Calculated properties

Al2PSb (P4/mmm), at 1.5 GPa / PBEsol / relative volume change: -1.763 %
cubic strontium nickel tungstate, at 2 GPa / r²SCAN / maximum atom-resolved spin moment: 1.689 μB [expt.: Sr2NiWO6 (tetragonal B-site ordered double perovskite, I4/m) at ambient pressure: ordered moment = 1.9 μB (for Ni, 1.5 K, neutron powder diffraction)]
Nb3VN4 (Pm-3m) / r²SCAN (remark: doubtful: the run may have ended in a false, metastable or unconverged electronic or spin state) / net magnetization: 0.00 μB per atom
rhombohedral gallium phosphide (R-3m) / PBE / electron effective mass m*: 0.26 m_e [expt.: GaP (F-43m): electron mass = 0.34 m_e (300 K, optical)]
YAuTi2O6 (Pmn21) / PW91 / formation energy from the elements: -2.69 eV atom⁻¹
orthorhombic Zn$_{3}$WN$_{4}$ (Pmc2$_{1}$) / MACE-MPA-0 (machine-learned potential) / speed of sound (shear waves, polycrystal): 2.342 km s⁻¹ / elastic-constant Debye temperature T$_{D}$: 333.3 K
tetragonal CsN$_{2}$ (I4/mmm) / LDA / near-Fermi-level density of states (DOS, window half-width ≈ 0.2 eV): 0.568 states/eV per atom / mean carrier speed at the Fermi energy: 4.206 10⁵ m/s
trigonal Hg$_{2}$SSe (P3m1), -2.25% biaxial strain in the (0001) plane / Stillinger-Weber (force field) / strain energy E$_{s}$: 8.546 meV per atom / average in-plane stress (tensile positive): -2.327 GPa
rhombohedral PdAu (R-3m) / EAM (force field) / average volume per atom: 15.8 Å^3/atom
CuCr4VS8 (F-43m) / SevenNet-l3i5 (machine-learned potential) (remark: not the ground state) / formation energy from the elements: -0.70 eV atom⁻¹
cubic barium titanate (Pm-3m), -3% biaxial strain in the (001) plane / PBE (remark: doubtful) / hole effective mass (harmonic mean over directions): 1.166 m_e
hexagonal MoSSe (P-6m2), -1.6% uniaxial strain along [1-100] / PBE+D3(BJ) / a-axis lattice constant: 3.175 angstrom / c-axis lattice parameter: 12.43 angstrom / density: 6.274 g cm⁻³ / mean nearest-neighbour distance: 2.452 angstrom / shortest Se–neighbor distance in the first coordination shell: 2.505 angstrom / longest center-to-vertex distance in the Se coordination polyhedron: 2.516 angstrom
rhombohedral Ge$_{3}$Si (R3m), -2.25% biaxial strain in the (0001) plane / Tersoff (force field) (remark: without LO-TO splitting) / highest phonon wavenumber at q = 0 (without LO–TO splitting): 451 1/cm
gallium selenide, 2D sheet, on the lattice of GaTe / LDA / CBM depth below vacuum: 4.56 eV
Ge5Si (Imm2), -2% uniaxial strain along [100] / Tersoff (force field) / average volume per atom: 21.9 Å^3/atom
trigonal Ga$_{4}$Se$_{3}$S (P3m1) / SevenNet-l3i5+D3(BJ) (machine-learned potential) / average volume per atom: 23.8 Å^3/atom
cubic cesium tin chloride / PBEsol / incompressibility: 26 GPa
VTe (Cmcm) / PBEsol / a-axis lattice constant: 4.206 angstrom / unit-cell parameter b: 7.217 angstrom / c-axis lattice parameter: 5.463 angstrom / density: 7.151 g cm⁻³ / mean nearest-neighbour distance: 2.753 angstrom
WMo3N4 (P2/m), +1.2% biaxial strain in the (010) plane / PET-OMAD-S (machine-learned potential) / strain energy E$_{s}$: 5.825 meV per atom / average in-plane stress (tensile positive): 7.794 GPa
rhombohedral GaAlSb$_{2}$ (R3m), +1.5% biaxial strain in the (0001) plane / PBE / a-axis lattice constant: 4.468 angstrom / c-axis lattice parameter: 21.40 angstrom / density: 4.582 g cm⁻³ / mean nearest-neighbour distance: 2.700 angstrom / shortest Ga–neighbor distance in the first coordination shell: 2.699 angstrom / longest center-to-vertex distance in the Ga coordination polyhedron: 2.722 angstrom
tetragonal PZT 50/50 (P4mm), -3% biaxial strain in the (001) plane, other dimensions held / mBJ / theoretical electronic band gap: 2.99 eV
orthorhombic Y$_{2}$ScNb (Pmm2) / PET-MAD-S 1.6 (machine-learned potential) / average volume per atom: 26.0 Å^3/atom
monoclinic Cu$_{5}$NiSn$_{2}$ (Pm) / PBEsol / near-Fermi-level density of states (DOS, window half-width ≈ 0.2 eV): 0.339 states/eV per atom
hexagonal tantalum carbide (P6$_{3}$/mmc) / PBEsol (remark: doubtful) / mean carrier speed at the Fermi energy: 6.005 10⁵ m/s